DFT-r2SCAN run on cubic Li₂IrAs (space group F4̄3m) finished: atomic volume = 13.0 Å³/atom
r2SCAN+rVV10 run on monoclinic cadmium monochloride (CdCl) (space group P2₁/m) finished: atomic volume = 27.2 Å³/atom
DFT-r2SCAN run on tetragonal LaTh (space group P4/mmm) finished: atomic volume = 33.8 Å³/atom
rev-vdW-DF2 run on orthorhombic antimony pentachloride (SbCl₅) (space group Pmmn) finished: atomic volume = 31.2 Å³/atom [measured: SbCl5 (P63/mmc): volume = 32.43 Å³/atom (diffraction)]
r2SCAN+rVV10 run on NaNbO3 (space group Pmc21) finished: atomic volume = 11.7 Å³/atom [measured: volume = 12.28 Å³/atom (diffraction)]
DFT-r2SCAN run on trigonal BaAlSn (space group P3m1) finished: atomic volume = 32.6 Å³/atom
r2SCAN+rVV10 run on orthorhombic LiLaSnS₄ (space group Ama2) finished: atomic volume = 23.6 Å³/atom
vdW-DF-cx run on monoclinic K₄OBr₂ (space group C2/m) finished: atomic volume = 28.9 Å³/atom [measured: K4OBr2 (I4/mmm): volume = 31.25 Å³/atom (diffraction)]